Calculated properties

| Crystal | Space group | Case | measured | Method | Remark | Result |
|---|---|---|---|---|---|---|
| BrFeNiP | - | atomically thin sheet, uniaxially strained in-plane by +0.8%, normal to a shortest lattice vector | - | PBEsol | - | a 3.462 angstrom; unit-cell parameter b 3.739 angstrom; average distance from each atom to its closest neighbor 2.196 angstrom; thickness excluding van der Waals radii 2.762 angstrom; shortest Fe nearest-neighbour distance 2.151 angstrom; distance from Fe to its farthest first-shell neighbor 2.562 angstrom |
| BiO2Se2V | Cmmm | constrained to the BiTaO2Se2 lattice | - | PBE | - | near-Fermi-level density of states (DOS, window half-width ≈ 0.2 eV) 0.689 states/eV per atom; spin polarisation of the electronic states near the Fermi level 39.19 %; highest spin moment of any atom 0.634 μ_B |
| In2PSb | R3m | at 8 GPa | - | WC | - | near-Fermi-level density of states (DOS, window half-width ≈ 0.2 eV) 0.038 states/eV per atom |
| Ba2TiPbO6 | P4/mmm | at 10 GPa | - | r2SCAN | - | cell volume per atom 13.4 Å³ per atom |
| GaN7Sc6 | C2/m | - | - | PBEsol | - | calculated lowest direct bandgap 0.774 eV |
| Hf3N8Si3 | Pm | constrained to the Ge3Si3N8 lattice | - | HSE06@PBE | doubtful: a control may not isolate what it is meant to, or may not be quite as described | calculated lowest direct bandgap 2.906 eV |
| Ge2N4Sn | R3m | - | - | rev-vdW-DF2 | doubtful: it includes the strain energy of another functional's geometry | formation enthalpy 0.03 eV atom⁻¹ |
| Co3RuSi8 | R-3m | at a pressure of 2.5 GPa | - | PBE | - | a 3.770 angstrom; cell length c 38.63 angstrom; volumetric mass density 5.265 g cm⁻³; average distance from each atom to its closest neighbor 2.302 angstrom; shortest Si nearest-neighbour distance 2.252 angstrom; distance from Si to its farthest first-shell neighbor 2.699 angstrom |
| Al2CoCu | P4/mmm | - | - | r2SCAN | doubtful: it includes the strain energy of another functional's geometry | formation enthalpy -0.41 eV atom⁻¹ |
| As3In4Sb | P-43m | shear strain of +3.38% between the [110] and [001] directions | - | GFN1-xTB (tight binding) | - | E_strained − E_unstrained -5.305 meV/atom; τ 0.301 GPa |
| AsInNi6 | P4/mmm | +2.4% (100) biaxial strain, out-of-plane dimension fixed | - | PBE | - | E_strained − E_unstrained 14.30 meV/atom; mean in-plane normal stress in the tension-positive convention 7.569 GPa |
| rock-salt niobium carbide | Fm-3m | - | volume 11.16 Å³/atom (diffraction) | SevenNet-0 (machine-learned potential) | - | cell volume per atom 11.4 Å³ per atom |